## WC-type niobium mononitride, +1.5% shear strain between [1-100] and [0001]
HSE12 results
calculated bandgap: 0.00 eV
expt.: unstrained NbN (δ, cubic, Fm-3m): band gap 0 eV (a metal, no gap)

## Cs2FeSe2 in Ibam
r2SCAN+rVV10 results
electron band mass: 1.27 m₀

## monoclinic Rh2CrTe4 in C2/m
PBEsol+SOC results
calculated bandgap: 0.00 eV

## TiIr in P4/mmm
DFT-HSE06 results
volume per atom: 14.7 Å^3/atom
expt.: volume 14.74 Å³/atom (diffraction)

## tetragonal ordered MgSn0.5Si0.5N2 in I-4, +2% uniaxial strain along [001]
MACE-MPA-0 (machine-learned potential) results
strain-induced change in total energy: 1.671 meV atom⁻¹
applied uniaxial stress (σ > 0 for tension): 2.146 GPa

## rhombohedral BiSr2I in R-3m
DFT (LDA) results
Debye temperature from elastic constants: 167.4 K

## Pb2Sn2HgS5 in Cm, +1.5% biaxial strain in the (001) plane, other dimensions held
HSEsol results
calculated Eg (direct): 1.062 eV

## FePdCu2 in I-4m2
MACE-MPA-0 (machine-learned potential) results
remark: without LO-TO splitting
highest Γ-point phonon frequency: 224 cm-1

## BaMg5Ni2 in Immm
DFT-r2SCAN results
ΔEf: -0.04 eV per atom

## monoclinic SnAg2SbSe4 in P2/m
r2SCAN+rVV10 results
calculated bandgap: 0.00 eV

## MgWMn2B4 in Pmmm
DFT-r2SCAN results
ΔEf: -0.18 eV per atom

## cubic xenon (Xe) in Im-3m, at 1.5 GPa
QSGW results
optical absorption threshold at 10 per micron: 10.39 eV
reflectance at 589 nm: 4.674 %
real refractive index (589 nm): 1.552
extinction coefficient κ (λ = 589 nm): 0.000
real refractive index (193 nm): 1.667
extinction coefficient κ (λ = 193 nm): 0.000
expt.: Xe (solid, Fm-3m) at ambient pressure: refractive index 1.49 (at 488 nm, 60 K)

## YLuSb in P4/nmm, on the lattice of YScSb
PET-MAD-S 1.6 (machine-learned potential) results
stiffness matrix element C44: 37.55 GPa
νH: 0.291
vL (polycrystal): 3.863 km s⁻¹
shear sound speed (polycrystalline): 2.098 km s⁻¹
Debye temperature from elastic constants: 236.3 K

## V6Ni3Pt in Amm2, at 12 GPa
DFT-r2SCAN results
volume per atom: 11.9 Å^3/atom

## rhombohedral CoGaF6 in R-3
DFT (LDA) results
DOS near EF (about ±0.2 eV): 0.903 states/eV per atom
spin polarization near EF: -99.96 %
largest atomic spin magnetic moment: 3.046 Bohr magnetons

## hexagonal MnTiAs in P-62m
DFT-PBEsol results
ΔEf: -0.74 eV per atom

## rhombohedral MoV2TaO6 in R3
PET-OMat-S (machine-learned potential) results
remark: doubtful: it relaxed to a cell whose proportions differ from the given one's by over 8%; without LO-TO splitting
highest Γ-point phonon frequency: 667 cm-1

## orthorhombic GaCo3 in Cmcm
DFT-PBEsol results
magnetic moment: 0.83 μB per atom

## rhombohedral Ba2KO6Cl in R-3m
DFT-HSE06 results
volume per atom: 14.0 Å^3/atom

## trigonal Hf2NbCr3N6 in P3m1
DFT-HSE06 results
magnetic moment: 0.66 μB per atom

## tetragonal Fe3CrTa4 in I4/mmm
MACE-MPA-0 (machine-learned potential) results
ΔEf: -0.16 eV per atom

## hexagonal Re2U in P63/mmc, +3% uniaxial strain along [0001], other dimensions held
DFT-r2SCAN results
DOS near EF (about ±0.4 eV): 1.699 states/eV per atom
applied uniaxial stress (σ > 0 for tension): 9.136 GPa

## monoclinic ordered Mg0.25Hg0.25Zn0.5S0.75Se0.25 in Cm
RS-DDH results
calculated bandgap: 2.32 eV

## tetragonal WVNb2 in P4/mmm
HSE12s results
stiffness matrix element C44: -32.27 GPa